DFT results

As measured, NaNO2 (Imm2) has a volume of 13.83 Å³/atom (diffraction). Calculations on NaNO2 (Imm2) with PBEsol yield a cell volume per atom of 13.3 A^3/atom.

Calculations on Ba2 Ir1 O6 Pt1 (#225) with PBEsol (remark: not the ground state) yield a cell volume per atom of 13.3 A^3/atom.

Calculations on Ir1 Nb1 Ta1 Ti1 (#216) with r2SCAN+SOC yield a cell volume per atom of 16.2 A^3/atom.

With mBEEF, we obtain for TaFeNiAl (F-43m) a cell volume per atom of 12.9 A^3/atom.

With PET-MAD-S 1.6 (machine-learned potential), we obtain for Cs2SrSn2SeS3 (Cm) a cell volume per atom of 33.4 A^3/atom.

With PET-OMat-S (machine-learned potential), we obtain for Ag1 Mg1 Zn2 (#119) a cell volume per atom of 16.7 A^3/atom.

With LDA, we obtain for As2 Mg2 P1 Sb1 Si2 (#5) (+3% biaxial strain in the (001) plane) a cell volume per atom of 24.8 A^3/atom.

Calculations on Sr2Ga2Si2PN5 (P1) with MACE-MPA-0+D3(BJ) (machine-learned potential) yield a cell volume per atom of 14.1 A^3/atom.

Calculations on ScTaAg8 (P4/m) with optB88-vdW yield a cell volume per atom of 17.7 A^3/atom.

With PET-OMAD-S (machine-learned potential), we obtain for Zn2SSe (I-42d) a cell volume per atom of 20.7 A^3/atom.

With MACE-MPA-0 (machine-learned potential), we obtain for Al4 Nb2 Y1 (#139) a cell volume per atom of 18.6 A^3/atom.

Calculations on Al1 Au1 S2 (#13) (+0.75% uniaxial strain along [001]) with r2SCAN yield a cell volume per atom of 18.9 A^3/atom.